Computed values

We ran PET-OMat-S (machine-learned potential) on ordered Hf0.25Zr0.5Ti0.25N (Pmm2, #25) (-1% uniaxial strain along [100]) and found that its volume is 11.4 Å³/atom.

We ran LDA+SOC on In3SbP2 (I-4m2, #119) (-1.5% biaxial strain in the (110) plane) and found that its volume is 27.1 Å³/atom.

When CdHgS2 (P3m1) (+0.75% biaxial strain in the (0001) plane) is calculated with DFT-LDA, the volume is 24.8 Å³/atom.

When HfSiC2 (R3m, #160) is calculated with r2SCAN meta-GGA, the volume is 13.1 Å³/atom.

We ran r2SCAN meta-GGA on KInHf2O6 (P4/mmm, #123) (at 5 GPa) and found that its volume is 13.0 Å³/atom.

When Al3P2As (Imm2, #44) is calculated with DFT (PBEsol), the volume is 21.2 Å³/atom.

When In2CrO6 (P-31m, #162) (-1.5% uniaxial strain along [0001]) is calculated with MACE-MPA-0+D3(BJ) (machine-learned potential), the volume is 11.8 Å³/atom.

We ran DFT (PBEsol) on Ge3Sb4 (I-43d) and found that its volume is 23.3 Å³/atom.

When MgZnGe4O10 (Amm2) is calculated with DFT-LDA, the volume is 10.7 Å³/atom.

When NaSbSe2 (R-3m, #166) is calculated with DFT-LDA, the volume is 24.6 Å³/atom.

In the lab, YAlO3 (P63/mmc) at ambient pressure shows a volume of 12.34 Å³/atom (diffraction). We ran DFT (PBEsol) on YAlO3 (yttrium orthoaluminate) (R32, #155) (at 4 GPa) and found that its volume is 11.1 Å³/atom.

In the lab, GaP (F-43m) shows a volume of 20.24 Å³/atom (diffraction). When GaP (gallium phosphide) (P63/mmc, #194) is calculated with DFT-LDA, the volume is 23.5 Å³/atom.

We ran PET-MAD-S 1.6 (machine-learned potential) on YAl5N6 (P-3m1) (at 12 GPa) and found that its volume is 8.8 Å³/atom.

We ran PET-OMAD-S (machine-learned potential) on Co4GeSi (P-6m2) (at 2.5 GPa) and found that its volume is 10.6 Å³/atom.

As measured, ZnS (F-43m) has a volume of 20.51 Å³/atom (diffraction). We ran Stillinger-Weber (force field) on sphalerite (zinc sulfide) and found that its volume is 19.7 Å³/atom.

We ran AM05 on Mg4NPCl2 (I-4m2, #119) and found that its volume is 17.4 Å³/atom.

We ran r2SCAN meta-GGA on AlNbO4 (aluminum niobate) (I-4m2, #119) and found that its volume is 11.4 Å³/atom.

We ran PET-OMAD-S (machine-learned potential) on ordered Al0.25Ga0.75P (P-43m, #215) (+1.5% biaxial strain in the (001) plane) and found that its volume is 20.5 Å³/atom.

We ran DFT (PBEsol) on InBN2 (P3m1, #156) and found that its volume is 10.4 Å³/atom.

We ran r2SCAN meta-GGA on Zr6C5N (C2/m, #12) and found that its volume is 12.9 Å³/atom.

We ran DFT (PBE) on ordered Sc0.5In0.25Al0.25N (Cmmm, #65) (-2% uniaxial strain along [100]) and found that its volume is 11.1 Å³/atom.

In experiments on unstrained SrSnO3 (Pnma), the volume is 13.07 Å³/atom (diffraction). When perovskite strontium stannate (Pnma, #62) (-1% uniaxial strain along [010]) is calculated with rigid-ion Morse (force field), the volume is 13.3 Å³/atom.

We ran DFT (PBEsol) on GeSiN2O (Cc, #9) (+1.5% biaxial strain in the (001) plane) and found that its volume is 13.2 Å³/atom.

When IrNi3GeSi3 (R3, #146) (at 4.5 GPa) is calculated with DFT (PBEsol), the volume is 11.8 Å³/atom.